{"formula": "BaSr2Bi2", "sg": "P-3m1", "xc": "hybrid DFT (HSE06)", "lowest zone-center optical phonon frequency (negative if imaginary) [1/cm]": 50.48}
{"formula": "H2 Hf1 S1", "sg": "Pmn21", "xc": "DFT (PBEsol)", "lowest zone-center optical phonon frequency (negative if imaginary) [1/cm]": 113.0}
{"formula": "2H-WS2", "sg": "P63/mmc", "case": "+1% biaxial strain in the (0001) plane", "xc": "rev-vdW-DF2", "lowest zone-center optical phonon frequency (negative if imaginary) [1/cm]": 26.23, "mean κ_lat (T = 300 K) [W/(m K)]": 117.3, "phonon thermal conductivity perpendicular to the c-axis at 300 K [W/(m K)]": 174.4, "lattice thermal conductivity parallel to c (300 K) [W/(m K)]": 3.169, "directionally averaged lattice thermal conductivity at 300 K without isotope scattering [W/(m K)]": 163.2, "experiment": "unstrained WS2 (P63/mmc): thermal conductivity 53 W/(m K) (bilayer), thermal conductivity 124 W/(m K) (in the basal plane, 295 K), thermal conductivity 2.9 W/(m K) (along c, 295 K, frequency-domain thermoreflectance)"}
{"formula": "yttrium germanide (YGe2)", "sg": "I4/mmm", "xc": "hybrid DFT (HSE06)", "lowest zone-center optical phonon frequency (negative if imaginary) [1/cm]": 108.4}
{"formula": "Ag1 As1 Ga2 Te2", "sg": "I-4m2", "xc": "DFT (LDA)", "lowest zone-center optical phonon frequency (negative if imaginary) [1/cm]": 32.50}
{"formula": "Cl2 Mn1 O2 Sr2", "sg": "I4/mmm", "xc": "rVV10", "lowest zone-center optical phonon frequency (negative if imaginary) [1/cm]": 86.79}
{"formula": "Ca-La-Ga compound CaLaGa4", "sg": "Imm2", "xc": "PET-OMat-S (machine-learned potential)", "remark": "doubtful: it relaxed to a cell whose proportions differ from the given one's by over 8%", "lowest zone-center optical phonon frequency (negative if imaginary) [1/cm]": 79.57}
{"formula": "bismuth yttrium oxide (BiYO3)", "sg": "R-3", "xc": "DFT (LDA)", "lowest zone-center optical phonon frequency (negative if imaginary) [1/cm]": 108.4}
{"formula": "Hf1 S3 Se1 Zr1", "sg": "Pm", "xc": "HSE06+D3", "lowest zone-center optical phonon frequency (negative if imaginary) [1/cm]": 63.47}
{"formula": "M-YTaO4", "sg": "C2/c", "case": "under uniaxial strain of +1% in the [100] direction", "xc": "DFT (r2SCAN)", "lowest zone-center optical phonon frequency (negative if imaginary) [1/cm]": 109.6}
{"formula": "Rh-Pd-Ga compound Rh2PdGa", "sg": "I4/mmm", "xc": "DFT (PBEsol)", "lowest zone-center optical phonon frequency (negative if imaginary) [1/cm]": 122.4, "phonon resistivity ρph perpendicular to c at T = 300 K [μΩ-cm]": 39.99, "ρc (phonon-limited, 300 K) [μΩ-cm]": 50.68, "EPC constant λ": 0.690, "300 K electron mean free path [nm]": 2.833}
{"formula": "Cu-Sn compound Cu4Sn", "sg": "I4/m", "xc": "PET-MAD-S 1.6 (machine-learned potential)", "lowest zone-center optical phonon frequency (negative if imaginary) [1/cm]": 101.2}
{"formula": "Br1 F1 I1 La1", "sg": "R3m", "xc": "HSE06+D3", "lowest zone-center optical phonon frequency (negative if imaginary) [1/cm]": 73.86}
{"formula": "tantalum vanadium carbide (TaV2C2)", "sg": "R-3m", "case": "in the unit cell of HfV2C2", "xc": "DFT (r2SCAN)", "lowest zone-center optical phonon frequency (negative if imaginary) [1/cm]": 149.0}
{"formula": "V-Cr-Ni compound VCrNi8", "sg": "P4/m", "case": "under biaxial strain of -2.4% in the (001) plane", "xc": "DFT (PBEsol)", "lowest zone-center optical phonon frequency (negative if imaginary) [1/cm]": 177.6}
{"formula": "Be1 Ge1 Hg1 Se4", "sg": "I-4", "xc": "SevenNet-0 (machine-learned potential)", "lowest zone-center optical phonon frequency (negative if imaginary) [1/cm]": 48.56}
{"formula": "manganese gallium sulfide (MnGa2S4)", "sg": "P-3m1", "xc": "rVV10", "remark": "not the ground state", "lowest zone-center optical phonon frequency (negative if imaginary) [1/cm]": 38.68}
{"formula": "S1 Se5 Zr3", "sg": "P3m1", "xc": "rVV10", "lowest zone-center optical phonon frequency (negative if imaginary) [1/cm]": 21.41}
{"formula": "zinc aluminum tin arsenide (ZnAl2SnAs4)", "sg": "I-42m", "xc": "PET-OMAD-S (machine-learned potential)", "lowest zone-center optical phonon frequency (negative if imaginary) [1/cm]": 72.37}
{"formula": "monoclinic Cu2SiS3", "sg": "Cc", "case": "+1.2% uniaxial strain along [001]", "xc": "DFT (r2SCAN)", "lowest zone-center optical phonon frequency (negative if imaginary) [1/cm]": 71.20, "average electronic part of the relative permittivity": 7.974, "mean long-wavelength refractive index": 2.824}
{"formula": "Cs1 I1 O6 Sn1", "sg": "P312", "xc": "DFT (PBEsol)", "lowest zone-center optical phonon frequency (negative if imaginary) [1/cm]": 53.25, "average electronic part of the relative permittivity": 3.099, "mean long-wavelength refractive index": 1.760}
{"formula": "Ba-Ca-Mg compound BaCa2Mg", "sg": "Fm-3m", "xc": "vdW-DF3-opt2", "lowest zone-center optical phonon frequency (negative if imaginary) [1/cm]": 105.5}
{"formula": "Mg2 P4 Si1 Sn1", "sg": "I-4", "xc": "PET-OMat-S (machine-learned potential)", "lowest zone-center optical phonon frequency (negative if imaginary) [1/cm]": 104.0, "mean κ_lat (T = 300 K) [W/(m K)]": 13.50, "phonon thermal conductivity perpendicular to the c-axis at 300 K [W/(m K)]": 13.84, "lattice thermal conductivity parallel to c (300 K) [W/(m K)]": 12.82, "directionally averaged lattice thermal conductivity at 300 K without isotope scattering [W/(m K)]": 14.08}
{"formula": "Pt-Ag compound PtAg3", "sg": "Pm-3m", "case": "under uniaxial strain of +3% in the [111] direction", "xc": "DFT (r2SCAN)", "remark": "doubtful: differences from other cells or methods may come from unequal k-meshes, smearings or other settings", "lowest zone-center optical phonon frequency (negative if imaginary) [1/cm]": 102.0}
{"formula": "Ca2 In1 O6 Sb1", "sg": "C2/m", "case": "under biaxial strain of -1.6% in the (100) plane", "xc": "DFT (r2SCAN)", "lowest zone-center optical phonon frequency (negative if imaginary) [1/cm]": 65.81, "average electronic part of the relative permittivity": 3.835, "mean long-wavelength refractive index": 1.958}
{"formula": "cadmium zinc selenide (CdZn2Se3)", "sg": "Imm2", "xc": "DFT (r2SCAN)", "lowest zone-center optical phonon frequency (negative if imaginary) [1/cm]": 51.21, "average electronic part of the relative permittivity": 6.492, "mean long-wavelength refractive index": 2.548}
{"formula": "S2 Se4 Zr3", "sg": "P3m1", "xc": "MACE-MPA-0+D3(BJ) (machine-learned potential)", "lowest zone-center optical phonon frequency (negative if imaginary) [1/cm]": 18.34}
{"formula": "Nb-In compound NbIn2", "sg": "P4/mmm", "xc": "DFT (PBEsol)", "lowest zone-center optical phonon frequency (negative if imaginary) [1/cm]": 65.97, "phonon resistivity ρph perpendicular to c at T = 300 K [μΩ-cm]": 14.17, "ρc (phonon-limited, 300 K) [μΩ-cm]": 67.23, "EPC constant λ": 0.288, "300 K electron mean free path [nm]": 9.687}
{"formula": "rubidium lithium zinc oxide (RbLiZnO2)", "sg": "P3m1", "xc": "DFT (PBEsol)", "lowest zone-center optical phonon frequency (negative if imaginary) [1/cm]": 84.49, "average electronic part of the relative permittivity": 3.889, "mean κ_lat (T = 300 K) [W/(m K)]": 4.966, "phonon thermal conductivity perpendicular to the c-axis at 300 K [W/(m K)]": 5.478, "lattice thermal conductivity parallel to c (300 K) [W/(m K)]": 3.941, "directionally averaged lattice thermal conductivity at 300 K without isotope scattering [W/(m K)]": 5.031}
{"formula": "As1 Fe5 Si1", "sg": "P4/mmm", "case": "under biaxial strain of -3% in the (001) plane", "xc": "DFT (PBEsol)", "lowest zone-center optical phonon frequency (negative if imaginary) [1/cm]": 123.3}
{"formula": "Br1 La1 O2 Pb1", "sg": "I4mm", "xc": "DFT (r2SCAN)", "lowest zone-center optical phonon frequency (negative if imaginary) [1/cm]": 64.96, "average electronic part of the relative permittivity": 4.514, "mean long-wavelength refractive index": 2.125, "birefringence (ne − no)": -0.105}
{"formula": "Li-Zn-Ga-Pb compound LiZn2GaPb", "sg": "I-4m2", "xc": "PET-MAD-S 1.6 (machine-learned potential)", "lowest zone-center optical phonon frequency (negative if imaginary) [1/cm]": 23.66}